With r2SCAN+U, we obtain for cesium cobalt oxide (Cs₃Co₂O₅) (Cm, No. 8) a theoretical Eg (direct) of 1.66 eV.

Calculations on RbYTe2 (P63/mmc) with r²SCAN yield an average volume per atom of 37.6 Å³ per atom.

With r²SCAN, we obtain for ArTl₂F₆ (Fm3̄m, No. 225) a magnetic moment per atom of 0.00 Bohr magnetons per atom.

Calculations on HfZrBr4 (P21/m) with r2SCAN+rVV10 yield an average volume per atom of 25.6 Å³ per atom.

Calculations on NaFeAs (sodium iron arsenide) (P4/nmm, No. 129) with r²SCAN yield a calculated density of 4.51 g/cm^3, an energy above the convex hull of competing phases of -63 meV atom⁻¹ and an atomization energy per atom of 3.28 eV/atom.

Calculations on Mg₄NiSiH₄ (Pmm2, No. 25) with r²SCAN yield a magnetic moment per atom of 0.00 Bohr magnetons per atom.

Calculations on Cu₃Se₂S₆ (R3̄, No. 148) with r2SCAN+rVV10 yield a magnetic moment per atom of 0.00 Bohr magnetons per atom.

With r2SCAN+U, we obtain for AgNi(SO₄)₂ (P1̄, No. 2) a theoretical energy band gap of 0.47 eV.

With rev-vdW-DF2, we obtain for PdSeS (P2₁2₁2₁, No. 19) a calculated density of 5.88 g/cm^3 and an energy above the convex hull of competing phases of 32 meV atom⁻¹.

Calculations on intermetallic LiRaIr (P6₃/mmc, No. 194) with r²SCAN yield a calculated density of 9.54 g/cm^3, an energy above the convex hull of competing phases of 319 meV atom⁻¹, an atomization energy per atom of 3.31 eV/atom and a DOS at the Fermi level of 0.12 per eV per atom.

With r²SCAN, we obtain for ordered In₀.₇₅Ga₀.₂₅S (P2₁/m, No. 11) an average volume per atom of 24.2 Å³ per atom.

With vdW-DF3-opt2, we obtain for P₂Se₂S (Cm, No. 8) a calculated density of 3.37 g/cm^3 and an energy above the convex hull of competing phases of 46 meV atom⁻¹.

Calculations on NaGd(SO₄)₂·H₂O (P3₂21, No. 154) with r2SCAN+rVV10 yield an average volume per atom of 11.4 Å³ per atom. Experiment gives it a volume of 11.64 Å³/atom (296 K, diffraction).

Calculations on intermetallic EuZn₅ (P6/mmm, No. 191) with r²SCAN yield a magnetic moment per atom of 0.00 Bohr magnetons per atom.

With r2SCAN+rVV10, we obtain for potassium barium phosphide (K₂BaP₆) (P6/mmm, No. 191) a B0 of 20 GPa, a G of 14 GPa and an elastic modulus of 33 GPa.

Calculations on cobalt iron aluminum oxide (CoFe₄Al₃O₁₂) (R3, No. 146) with r2SCAN+U yield an average volume per atom of 9.3 Å³ per atom.

Calculations on thallium bismuth oxide (TlBi₂O₆) (P4₂/mnm, No. 136) with r²SCAN yield a theoretical energy band gap of 0.00 eV.

With PBE, we obtain for ZrGeAs (P4/nmm) an average volume per atom of 19.1 Å³ per atom.

Calculations on intermetallic MgZr₂In₅ (I4/mmm, No. 139) with r²SCAN yield a bulk modulus B of 82 GPa.

Calculations on barium strontium nickel oxide (Ba₂Sr₂NiO₅) (R3̄m, No. 166) with r2SCAN+U yield a ΔEf of -2.43 eV/atom.

With r2SCAN+rVV10, we obtain for PbPoS₃ (Pnma, No. 62) a calculated density of 6.57 g/cm^3, an energy above the convex hull of competing phases of -65 meV atom⁻¹ and an atomization energy per atom of 3.29 eV/atom.

With HSE06, we obtain for insoluble anhydrite (calcium sulfate) a theoretical Eg (direct) of 8.52 eV, a calculated density of 2.92 g/cm^3 and an energy above the convex hull of competing phases of -240 meV atom⁻¹. Experimentally, it has a density of 3 g/cm³ (anhydrite, from specific gravity).

With r2SCAN+U, we obtain for LiMn3O2(BO3) (Ama2) a maximum atomic magnetic moment μ_max of 3.98 μB, a magnetisation μ0M of 0.00 T and a ferromagnetic stabilization energy relative to the lowest competing magnetic order of -107 meV per magnetic atom.

With r2SCAN+U, we obtain for VO(AsO₄) (vanadyl arsenate) (Cc, No. 9) a calculated density of 3.73 g/cm^3 and an energy above the convex hull of competing phases of 14 meV atom⁻¹.

With r2SCAN+rVV10, we obtain for Ac2TeI2 (R-3m) a calculated density of 6.64 g/cm^3, an atomization energy per atom of 4.29 eV/atom and a DOS at the Fermi level of 0.411 per eV per atom.

With r²SCAN, we obtain for MnMoO4 (F-43m) a theoretical energy band gap of 2.62 eV.

Calculations on Be2AlSbO6 (C2) with r²SCAN yield a calculated density of 4.82 g/cm^3, an energy above the convex hull of competing phases of 115 meV atom⁻¹ and an atomization energy per atom of 5.54 eV/atom.

With r²SCAN, we obtain for Gd3(BO3)S3 (P-1) a ΔEf of -2.83 eV/atom.

Calculations on intermetallic SrMg₂Bi₂ (P3̄m1, No. 164) with PBE yield a ΔEf of -0.60 eV/atom.

Calculations on lithium chromium nitride (Li₄CrN₃) (C2/m, No. 12) with Slack's formula on r2SCAN's elastic constants yield a lattice thermal conductivity estimated with the Slack equation at room temperature of 5.6 W/mK.

With r2SCAN+rVV10, we obtain for NaCuFe2Se4 (Cm) a calculated density of 4.46 g/cm^3, an energy above the convex hull of competing phases of 35 meV atom⁻¹ and an atomization energy per atom of 3.76 eV/atom.

With r²SCAN, we obtain for magnesium platinum oxide (Mg₃Pt₅O₁₂) (Cmmm, No. 65) a calculated density of 9.25 g/cm^3 and an atomization energy per atom of 4.71 eV/atom.